{"compound": "La1 Mg2 O6 Sb1", "space_group": "R3", "method": "LAK", "formation energy [eV atom⁻¹]": -2.80}
{"compound": "ordered La2In0.5Ga0.5N", "space_group": "P-6m2", "method": "r2SCAN meta-GGA", "remark": "without LO-TO splitting", "highest-frequency Γ mode without LO–TO splitting [cm⁻¹]": 265}
{"compound": "ordered Ge0.5Sn0.5S0.25Te0.625Se0.125", "space_group": "P2/m", "system": "+1.5% biaxial strain in the (001) plane", "method": "r2SCAN meta-GGA", "remark": "doubtful", "minimum distance from S to its nearest neighbors [Å]": 2.788}
{"compound": "CCl4", "space_group": "Fdd2", "method": "DD-PBE0", "calculated band gap [eV]": 7.93}
{"compound": "HfScIr2", "space_group": "P42/mmc", "system": "+2.4% uniaxial strain along [100]", "method": "GGA-PBEsol", "average volume per atom [Å³/atom]": 16.7}
{"compound": "Ag6 Co1 Ni1", "space_group": "Cmmm", "method": "HSE06 hybrid DFT", "remark": "doubtful: it includes the strain energy of another functional's geometry", "formation energy [eV atom⁻¹]": 0.16}
{"compound": "In4GaAlN3As3", "space_group": "Cm", "method": "r2SCAN meta-GGA", "minimum distance from N to its nearest neighbors [Å]": 1.949, "longest center-to-vertex distance in the N coordination polyhedron [Å]": 2.362}
{"compound": "Co4AgAl5", "space_group": "P4/mmm", "method": "GGA-PBEsol", "magnetic moment [μB per atom]": 0.04}
{"compound": "KCdCO3H", "space_group": "P-6m2", "method": "vdW-DF-cx", "remark": "doubtful", "direction-averaged hole mass mh (harmonic mean) [m_0]": 4.118}
{"compound": "Li1 Se1", "space_group": "Cmce", "method": "DFT-LDA", "calculated band gap [eV]": 1.02}
{"compound": "Mo2 Ta3 W3", "space_group": "Immm", "system": "+2.4% uniaxial strain along [001], other dimensions held", "method": "HSE06 hybrid DFT", "calculated band gap [eV]": 0.00}
{"compound": "Lu1 Tl6 Y1", "space_group": "P4/mmm", "system": "+3% shear strain between [100] and [001]", "method": "r2SCAN meta-GGA", "nearest-neighbor distance averaged over all atoms [Å]": 3.273, "minimum distance from Lu to its nearest neighbors [Å]": 3.262, "longest center-to-vertex distance in the Lu coordination polyhedron [Å]": 3.365}
{"compound": "Cu1 Ni2 Sn1", "space_group": "P4/mmm", "method": "GGA-PBEsol", "crystallographic density Dx [g/cm^3]": 9.700, "nearest-neighbor distance averaged over all atoms [Å]": 2.608, "a [Å]": 3.775, "lattice constant c [Å]": 3.600, "average of the 12 shortest interatomic distances from the Cu site [Å]": 2.628}
{"compound": "Al1 B1 N2", "space_group": "Pca2_1", "system": "+1.5% biaxial strain in the (001) plane", "method": "HSE06@PBE", "calculated minimum direct band gap [eV]": 5.739}
{"compound": "Ge1 O3 Ti1", "space_group": "P4mm", "system": "at 4 GPa", "method": "AM05", "average volume per atom [Å³/atom]": 11.9}
{"compound": "Mo1 S2 Se4 Sn2", "space_group": "P3m1", "system": "at 1.5 GPa", "method": "HSE06 hybrid DFT", "electronic density of states near the Fermi level (within about 0.2 eV) [states/eV per atom]": 0.083}
{"compound": "C2 Ti1 Zr2", "space_group": "Immm", "system": "+1% biaxial strain in the (001) plane", "method": "r2SCAN meta-GGA", "electronic density of states near the Fermi level (within about 0.2 eV) [states/eV per atom]": 0.502, "strain energy per atom [meV/atom]": 3.729, "average in-plane stress (tensile positive) [GPa]": 4.077}
{"compound": "BaSrHf2O6", "space_group": "Fm-3m", "method": "DFT-LDA", "calculated band gap [eV]": 3.59}
{"compound": "Mn1 Na1 O6 Si2", "space_group": "C2/c", "system": "spins ferromagnetic", "method": "r2SCAN meta-GGA", "magnetic moment [μB per atom]": 0.40}
{"compound": "Sn1 Te1", "space_group": "Pnma", "method": "WC", "remark": "doubtful: it includes the strain energy of another functional's geometry", "total energy with respect to the NiAs structure type [meV/atom]": -21.43}
{"compound": "C50H60N4S2", "space_group": "P-1", "system": "at 2 GPa", "method": "rVV10", "remark": "doubtful: the cell isn't fully relaxed", "frequency of the lowest Γ-point optical mode (negative values denote imaginary frequencies) [cm⁻¹]": 35.04}
{"compound": "MgCd3Zn2Se6", "space_group": "Cm", "method": "AK13", "calculated band gap [eV]": 2.44}
{"compound": "Mg1 O1 Pb3", "space_group": "Pm-3m", "method": "HSEsol+SOC", "polycrystalline shear modulus in the Voigt-Reuss-Hill approximation [GPa]": 9.35, "modulus of elasticity (Hill average) [GPa]": 26.65, "single-crystal elastic constant C11 [GPa]": 108.2, "single-crystal elastic constant C12 [GPa]": 33.87, "single-crystal elastic constant C44 [GPa]": 1.74, "Hill-averaged Poisson ratio": 0.424}
{"compound": "Nb4CoPt3Ge4", "space_group": "Pm", "method": "GGA-PBEsol", "electronic density of states near the Fermi level (within about 0.4 eV) [states/eV per atom]": 0.625}
{"compound": "Ca2 Cr1 F10 Mn1", "space_group": "P-1", "system": "at 6 GPa", "method": "OFR2", "highest spin moment of any atom [μ_B]": 3.622}
{"compound": "Ga1 Hf1 Pd1", "space_group": "P-62m", "method": "HSE06 hybrid DFT", "average volume per atom [Å³/atom]": 17.2, "experimental value": "Ga1 Hf1 Pd1 (P-62c): volume 16.99 Å³/atom (293 K, diffraction)"}
{"compound": "V2FeC2", "space_group": "Cmc21", "method": "GGA-PBEsol", "reflectance R at λ = 589 nm [%]": 52.21, "RI at 589 nm": 3.127, "Im(ñ) at 589 nm": 3.024, "RI at 193 nm": 1.940, "Im(ñ) at 193 nm": 2.380}
{"compound": "Cu2 Ga2 S5 Zn1", "space_group": "Cm", "system": "+2.4% biaxial strain in the (010) plane", "method": "GGA-PBEsol", "conduction-band effective mass [m_0]": 0.11}
{"compound": "Cl4 Pb1 Rb2", "space_group": "C2/m", "method": "PET-OMat-S (machine-learned potential)", "remark": "doubtful: it relaxed to a cell whose proportions differ from the given one's by over 8%", "average volume per atom [Å³/atom]": 35.3}
{"compound": "Sr2ZrPbO6", "space_group": "Pmma", "method": "HSE06 hybrid DFT", "configurational energy (C2/m ordering taken as zero) [meV/atom]": 1.824}
{"compound": "Ba1 Mg3 O6 Sr2", "space_group": "C2", "system": "+1.5% shear strain between [100] and [010]", "method": "EV93", "direction-averaged hole mass mh (harmonic mean) [m_0]": 3.015}
{"compound": "ordered Ti2AlSn2.5Ge0.5", "space_group": "Cm", "method": "AM05", "remark": "doubtful: it includes the strain energy of another functional's geometry", "formation energy [eV atom⁻¹]": -0.33}